Compound & Symmetry & System & Functional & Remark & Result & experiment \\
\hline
Rb$_2$CsIrO$_6$ & Fm-3m, no. 225 & - & r2SCAN & - & volume 20 Å3/atom & - \\
Zr$_2$Co & I4/mcm, no. 140 & - & PBEsol & - & volume 18 Å3/atom & volume = 18.62 Å³/atom (diffraction) \\
BaPd$_4$O$_8$ & R-3m, no. 166 & - & r2SCAN & - & volume 16 Å3/atom & - \\
W4S2TeSe5 & Cm & - & optB88-vdW & - & ΔH$_f$ -0.6 eV/atom & - \\
scheelite lanthanum niobate & - & - & r2SCAN & - & volume 14 Å3/atom & LaNbO4 (C2/c): volume = 13.85 Å³/atom (diffraction) \\
ordered BeHgS$_{0.5}$Te$_{1.5}$ & Pmm2, no. 25 & biaxial ε$_∥$ = -1%, (001) plane & vdW-DF2 & without LO-TO splitting & highest phonon wavenumber at q = 0 (without LO–TO splitting) 447 1/cm & - \\
Y4Si3GeO14 & Pm & - & r2SCAN & - & calculated energy band gap 5.3 eV & - \\
Zn$_2$GeTe$_4$ & I-42m, no. 121 & ε_[100] = +1.5%, uniaxial & HSE06 & - & volume 32 Å3/atom & - \\
TiRhCuGa & F-43m, no. 216 & biaxial ε$_∥$ = -2.4%, (111) plane & HSE06 & without LO-TO splitting & highest phonon wavenumber at q = 0 (without LO–TO splitting) 259 1/cm & - \\
Cd2Mg2HgZnS6 & Cm & - & r2SCAN+D4 & - & hole effective mass (harmonic mean over directions) 0.596 mₑ; enthalpy of mixing ΔH$_{mix}$ from the Cm end members Cd$_2$Hg$_3$ZnS$_6$ and Cd$_2$Mg$_3$ZnS$_6$ -2.017 meV per atom & - \\
Ca2Co3Au & R-3m & +1% biaxial strain in the (10-10) plane & r2SCAN+rVV10 & - & DOS within ~0.2 eV of E$_F$ 0.594 states/eV per atom; spin polarization near the Fermi level -59.03 %; largest on-site spin moment 1.699 Bohr magnetons & - \\
VGe & P213 & - & rMGGAC & doubtful: the run may have ended in a false, metastable or unconverged electronic or spin state & DOS within ~0.4 eV of E$_F$ 0.545 states/eV per atom & - \\